Simulation summary

Compound  Symmetry  Functional  Remark  Result  experiment
BaMgIn₂  #225  HSE06  -  calculated electronic band gap 0.00 eV  -
scheelite-type zirconium germanate  -  LDA  -  formation energy from the elements -2.96 eV/atom  -
Mg₂ZnAsClI₂  #6  LDA  doubtful  hole effective mass (harmonic mean over directions) 0.346 mₑ  -
Zr₂NiZn  #123  r2SCAN  -  formation energy from the elements -0.29 eV/atom  -
rock salt barium selenide  #225  LDA  -  volume 34.3 Å3/atom  volume = 35.94 Å³/atom (diffraction)
Sn₄Ge₃Pb₂Si  #160  HSE06  -  density of states N(E) averaged over approximately EF ± 0.4 eV 0.112 states/eV per atom  -
MgZn3Hg2S5Se  Cm  LAK  doubtful: it includes the strain energy of another functional's geometry  energy of mixing ΔE_mix (reference states: MgZn₅S₅Se and MgHg₅S₅Se, both in space group Cm) 18.53 meV/atom  -
Mo3B4  Immm  vdW-DF  -  density of states N(E) averaged over approximately EF ± 0.2 eV 0.470 states/eV per atom  -